Computed values

Task: estimate the HSE06 result for K2LiScI2Br4 (I4/m) (+0.75% biaxial strain in the (110) plane).
Answer: calculated smallest direct gap 4.141 eV

Task: estimate the HSE06 result for Ca2Cu2PAs (P-6m2) (+1.6% uniaxial strain along [1-100], other dimensions held).
Answer: calculated band gap 0.6 eV

Task: estimate the EAM (force field) result for TiPtCuAl (F$\bar{4}$3m).
Answer: volume 15 Å³ per atom

Task: estimate the CAM-B3LYP result for MgZn$_5$S$_5$Se (P3m1) (at the lattice parameters of CdZn$_5$S$_5$Se).
Answer: calculated band gap 5.5 eV

Task: estimate the r²SCAN result for BaPd$_2$Ag$_4$ (I4/mmm).
Answer: calculated band gap 0.0 eV

Experimentally, unstrained Fe0.25Pt0.75 (alloy, Fm-3m) has a saturation moment per atom of 0.94 μB (4.2 K, magnetization).
Q: What does r²SCAN+SOC give for L12 FePt$_3$ (Pm$\bar{3}$m) (-1.5% strain applied along the [110] axis) (remark: not the ground state)?
A: The net moment is 1.2 μB per atom.

Q: What does PET-OMat-S (machine-learned potential) give for ordered W$_{0.5}$Mo$_{0.5}$Pt (P4/mmm) (remark: without LO-TO splitting)?
A: The top optical phonon is 207 cm⁻¹.

Q: What does PET-OMat-S (machine-learned potential) give for corundum V$_2$O$_3$ (R$\bar{3}$c) (+2% (11$\bar{2}$0) biaxial strain) (remark: doubtful: it relaxed to a cell whose proportions differ from the given one's by over 8%)?
A: The energy relative to the unstrained cell is 6.723 meV/atom and the mean in-plane stress, positive in tension is 5.001 GPa.